| formula | space group | system | expt. | theory | remark | highest-frequency Γ mode without LO–TO splitting [cm^-1] |
|---|---|---|---|---|---|---|
| Hf2SSe3 | P3m1 | - | - | PBE+D3(BJ) | without LO-TO splitting | 303 |
| ordered ZnSe$_{0.5}$Te$_{0.5}$ | P3m1 | [11$\bar{2}$0]–[1$\bar{1}$00] shear strain: +4.5% | - | PBE | without LO-TO splitting | 198 |
| Ni$_3$Ag | Cmmm | - | - | PBEsol | without LO-TO splitting | 299 |
| Pt$_2$CuAl | P4/mmm | - | - | MACE-MPA-0 (machine-learned potential) | without LO-TO splitting | 249 |
| BN (boron nitride) | Fmm2 | - | BN (hexagonal, AA' stacking, P63/mmc): highest zone-centre phonon 1367 cm⁻¹ (infrared spectroscopy) | rev-vdW-DF2 | without LO-TO splitting | 1342 |
| LaN (lanthanum nitride) | P6$_3$mc | keeping the AcN lattice | - | PBEsol | without LO-TO splitting | 383 |
| ScInN2 | P4/mmm | - | - | PET-OMAD-S (machine-learned potential) | without LO-TO splitting | 521 |
| ordered Ge$_{0.5}$Si$_{0.5}$O$_2$ | P2 | - | - | PBEsol | without LO-TO splitting | 1090 |
| Mn$_3$SeO$_6$ | R$\bar{3}$ | - | - | CHGNet 0.3.0 (machine-learned potential) | without LO-TO splitting | 558 |
| ordered Ga$_{0.6}$Al$_{0.4}$P$_{0.4}$Sb$_{0.6}$ | Imm2 | - | - | PBE+D3 | without LO-TO splitting | 417 |
| 2H-SiC | P63mc | +0.75% biaxial strain in the (0001) plane | unstrained SiC (3-layer polytype, F-43m): highest zone-centre phonon 795 cm⁻¹ (Raman) | PBEsol | without LO-TO splitting | 822 |
| InAlO$_3$ | C2/m | - | - | MACE-MPA-0+D3(BJ) (machine-learned potential) | without LO-TO splitting | 761 |
| MgZnHfSiO$_6$ | R3 | - | - | MACE-MPA-0 (machine-learned potential) | without LO-TO splitting | 679 |
| β-tin nitride | - | - | - | PET-OMAD-S+D3(BJ) (machine-learned potential) | without LO-TO splitting | 772 |
| ordered CdS$_{0.4}$Se$_{0.2}$Te$_{0.4}$ | I$\bar{4}$m2 | - | - | PBE | without LO-TO splitting | 247 |
| KO$_3$Br | R3m | - | - | r2SCAN+D3(BJ) | without LO-TO splitting | 802 |
| HfSiN$_2$ | P4/mmm | - | - | PBE | without LO-TO splitting | 506 |
| ZrVCu$_6$ | Pmm2 | - | - | MACE-MPA-0 (machine-learned potential) | without LO-TO splitting | 225 |
| Sb2Te3 | R-3m | +2% biaxial strain in the (0001) plane | unstrained Sb2Te3 (rhombohedral, R-3m): highest zone-centre phonon 165 cm⁻¹ (Raman spectroscopy) | PBEsol+D3(BJ) | without LO-TO splitting | 167 |
| CdHgS2 | P-4m2 | +6.75% shear strain between [110] and [001] | - | CHGNet 0.3.0+D3(BJ) (machine-learned potential) | without LO-TO splitting | 272 |
| Sc$_2$SnSiO$_7$ | Cm | - | - | rigid-ion Morse (force field) | doubtful: it relaxed to a cell whose proportions differ from the given one's by over 8%; without LO-TO splitting | 953 |
| ordered Sc$_{0.25}$In$_{0.75}$N | Pm$\bar{3}$m | -4.5% (001) biaxial strain, out-of-plane dimension fixed | - | MACE-MPA-0+D3(BJ) (machine-learned potential) | without LO-TO splitting | 580 |
| NbBi | I4$_1$md | +1.6% (001) biaxial strain, out-of-plane dimension fixed | - | LDA | without LO-TO splitting | 200 |
| TaWReAsP2 | Cm | - | - | MACE-MPA-0 (machine-learned potential) | without LO-TO splitting | 344 |
| δ-tungsten mononitride | - | - | - | PBEsol | without LO-TO splitting | 483 |
| GaC | P63/mmc | - | - | rev-vdW-DF2 | without LO-TO splitting | 583 |
| LuMnCo | Imma | - | - | SevenNet-0 (machine-learned potential) | not the ground state; without LO-TO splitting | 210 |
| 3R-WS2 | R3m | at 1 GPa | WS2 (P63/mmc): highest zone-centre phonon 438 cm⁻¹ (at 300 K, by infrared reflectance, on a pressed pellet) | LDA | without LO-TO splitting | 438 |
| zincblende aluminum phosphide | - | - | zone-centre TO phonon 13.2 THz | GFN1-xTB (tight binding) | without LO-TO splitting | 369 |
| SrSe | Fm-3m | on the lattice of CaSe | unstrained SrSe (Fm-3m): zone-centre TO phonon 141 cm⁻¹ | r2SCAN | without LO-TO splitting | 185 |
| CdMnS$_2$ | R3m | - | - | PET-OMat-S (machine-learned potential) | not the ground state; without LO-TO splitting | 295 |
| ScCl3 | P63/m | - | - | PBEsol | without LO-TO splitting | 353 |